{"compound": "Y₃Ir (010) surface", "space_group": "Pnma, #62", "system": "d_slab = 13.8 Å", "method": "DFT-PBEsol", "calculated band-gap energy [eV]": 0.00, "measured": "bulk Y3Ir (Pnma): band gap 0 eV (metallic, no gap)"}
{"compound": "PtGaAl4", "space_group": "I41/amd", "method": "DFT-r2SCAN", "calculated band-gap energy [eV]": 0.00}
{"compound": "Al₂SiTe", "space_group": "I4̄2d, #122", "method": "DFT-HSE06", "calculated band-gap energy [eV]": 1.62}
{"compound": "anhydrous magnesium sulfate (MgSO₄)", "space_group": "I4̄, #82", "system": "(100) facet, d_slab = 10.4 Å", "method": "DFT-HSE06", "calculated band-gap energy [eV]": 6.66}
{"compound": "MgSc2SnO6", "space_group": "P-3m1", "system": "(10-10) surface, 11.6 Å film", "method": "DFT-HSE06", "calculated band-gap energy [eV]": 2.71}
{"compound": "ordered Ga₀.₂Al₀.₈P₀.₄Sb₀.₄As₀.₂", "space_group": "C2, #5", "method": "DFT-HSE06", "calculated band-gap energy [eV]": 1.43}
{"compound": "AuGaS₂", "space_group": "Cc, #9", "method": "GW (G0W0 from r2SCAN)", "calculated band-gap energy [eV]": 2.24}
{"compound": "Sc₄BBrCl₄", "space_group": "C2/m, #12", "method": "HSEsol", "calculated band-gap energy [eV]": 0.00}
{"compound": "cesium tetrahydroborate (CsBH₄)", "space_group": "F4̄3m, #216", "method": "rev-vdW-DF2", "calculated band-gap energy [eV]": 5.40}
{"compound": "NbCoSi", "space_group": "Pnma, #62", "method": "DFT (LDA)", "calculated band-gap energy [eV]": 0.00}
{"compound": "tin monoarsenide (SnAs)", "system": "(100)-oriented film, film thickness ~8 Å", "method": "DFT-r2SCAN", "calculated band-gap energy [eV]": 0.00}
{"compound": "La₃Ag₄Sn₂Ge₂ (110) surface", "space_group": "C2/m, #12", "system": "d_slab = 19.4 Å", "method": "DFT-HSE06", "calculated band-gap energy [eV]": 0.00}
{"compound": "Nb₂Rh", "space_group": "I4/mcm, #140", "method": "DFT-HSE06", "calculated band-gap energy [eV]": 0.00}
{"compound": "CaAgBi", "space_group": "Cmc2₁, #36", "method": "r2SCANh", "calculated band-gap energy [eV]": 0.34}
{"compound": "Ta₂Co₃Ni₃Al₄", "space_group": "I4/mmm, #139", "method": "HSE12s", "calculated band-gap energy [eV]": 0.00}
{"compound": "ordered CuIn₀.₅Al₀.₅Te₂", "space_group": "I4̄2m, #121", "method": "DFT-HSE06", "calculated band-gap energy [eV]": 1.17}